Computed values

In3AlN3As (Cm); MACE-MPA-0 (machine-learned potential); mean atomic volume: 16.9 Å3/atom
Rb2Ga2Br5Cl (P1, #1); PBEsol; mean atomic volume: 35.4 Å3/atom
CaRu2Al3 intermetallic (P4/mmm, #123); TM; mean atomic volume: 16.2 Å3/atom
Mg3NiPd2 intermetallic (P4/mmm, #123); r2SCAN+rVV10; mean atomic volume: 14.9 Å3/atom
YMn2Si2 (yttrium manganese silicide) (Fmmm, #69); r2SCAN; mean atomic volume: 15.8 Å3/atom
CuAlSe2 (copper aluminum selenide) (P3m1, #156); MS-B86bl; mean atomic volume: 22.2 Å3/atom [measured: CuAlSe2 (I-42d): volume 21.54 Å³/atom (diffraction)]
HfZrCuZn (P4mm); optB88-vdW; mean atomic volume: 17.8 Å3/atom
BaAs2Bi (C2/m, #12); LDA; mean atomic volume: 29.1 Å3/atom
ordered Mg0.4Cd0.6S (R3m, #160), (0001) biaxial strain, ε = +0.75%; PET-OMAD-S (machine-learned potential); mean atomic volume: 24.1 Å3/atom
HfV3Pt4 intermetallic (I4mm, #107); PET-OMAD-S (machine-learned potential); mean atomic volume: 15.1 Å3/atom
Li2AcBSe3S (Cm); PBEsol; mean atomic volume: 20.4 Å3/atom
BaSr2Zn intermetallic (I4/mmm, #139); HISS; mean atomic volume: 45.8 Å3/atom
Au2InGaO4 (gold indium gallium oxide) (P-6m2, #187); PBEsol; mean atomic volume: 13.2 Å3/atom
Sc4In2YN7 (scandium indium yttrium nitride) (R3m, #160); r2SCAN; mean atomic volume: 12.2 Å3/atom
TiRh2Al (I4/mmm); PBEsol; mean atomic volume: 13.8 Å3/atom
Ba2MgTe2F2 (P-4m2); PBEsol; mean atomic volume: 27.4 Å3/atom
Ba2CN2Br2 (C2/m, #12); SevenNet-0+D3(BJ) (machine-learned potential); mean atomic volume: 26.8 Å3/atom
Ag2AlInO4 (silver aluminum indium oxide) (C2/m, #12); r2SCAN; mean atomic volume: 12.8 Å3/atom
TaZr3Ga2 intermetallic (Fmm2, #42); r2SCAN; mean atomic volume: 19.3 Å3/atom
Mo3Cr intermetallic (Immm, #71); PBEsol; mean atomic volume: 14.4 Å3/atom
ZrSnC2 (zirconium tin carbide) (P3m1, #156); PBEsol; mean atomic volume: 16.0 Å3/atom
AlB2P2As (I-4m2), +1% biaxial strain in the (001) plane; r2SCAN-L; mean atomic volume: 15.3 Å3/atom
LuGeS (P4/nmm, #129); MACE-MPA-0 (machine-learned potential); mean atomic volume: 19.4 Å3/atom
Ti3VC2Sn2 (P3m1, #156); PBEsol; mean atomic volume: 14.2 Å3/atom